First-principles data

Task: estimate the r²SCAN result for C1 Ga1 Nb2 [#160].
Answer: ρ(300 K) 20.4 μΩ·cm

Task: estimate the r²SCAN result for Ag1 Al1 Br6 Rb2 [#225] (fixed Rb$_2$AgAlCl$_6$ cell).
Answer: static ε$_r$ 7.0

Q: What does DFT-LDA give for Al4 N1 P3 [#221]?
A: The enthalpy of formation is -0.31 eV per atom.

Experiment gives CdGeP2 (I-42d) a volume of 22.15 Å³/atom (diffraction).
Task: estimate the PET-OMat-S (machine-learned potential) result for chalcopyrite CdGeP2 [I-42d].
Answer: cell volume per atom 23.1 A^3/atom

Q: What does optB86b-vdW give for Au1 Cu4 Hf1 [#216] (at 2 GPa)?
A: The cell volume per atom is 13.6 A^3/atom.

Q: What does r²SCAN give for ZrRhAg2 [I4/mmm]?
A: The cell volume per atom is 17.0 A^3/atom.

Task: estimate the PET-OMat-S (machine-learned potential) result for HfTa5Sn2 [P-4m2].
Answer: shear sound speed (polycrystalline) 1.649 km/s and Θ$_D$ (elastic) 207.1 K

Measurements on Ba (Im-3m) find a volume of 62.50 Å³/atom (5 K, diffraction).
Task: estimate the GGA-PBEsol result for hcp Ba [#194] (unrelaxed symmetry: Cmcm).
Answer: cell volume per atom 57.7 A^3/atom

Task: estimate the HSE result for Ba5 Se4 Te1 [#71].
Answer: calculated band gap E$_g$ 2.50 eV

Q: What does r²SCAN give for Lu2S3 [Fddd]?
A: The cell volume per atom is 24.0 A^3/atom.

Task: estimate the WC result for Al1 Ca1 Cl4 F2 In1 [#5].
Answer: enthalpy of formation -2.20 eV per atom

Task: estimate the r2SCAN+D4+SOC result for Cs3RbAg2P2 [Pm].
Answer: enthalpy of formation -0.39 eV per atom

Task: estimate the HSE result for Mg4 Se1 Te3 [#31].
Answer: cell volume per atom 31.8 A^3/atom

Task: estimate the HSE result for Ag1 In2 Ni1 Pd1 [#156] (at 4 GPa).
Answer: cell volume per atom 17.6 A^3/atom

Experimentally, As2 Ge1 Zn1 (I-42d) has a highest zone-centre phonon of 276 cm⁻¹ (room-temperature micro-Raman).
Q: What does GGA-PBEsol give for As2 Ge1 Zn1 [#160] (remark: without LO-TO splitting)?
A: The highest phonon wavenumber at q = 0 (without LO–TO splitting) is 281 cm⁻¹.

Q: What does PET-MAD-S 1.6 (machine-learned potential) give for BiInF6 [R-3] (remark: doubtful: it relaxed to a cell whose proportions differ from the given one's by over 8%; without LO-TO splitting)?
A: The highest phonon wavenumber at q = 0 (without LO–TO splitting) is 539 cm⁻¹.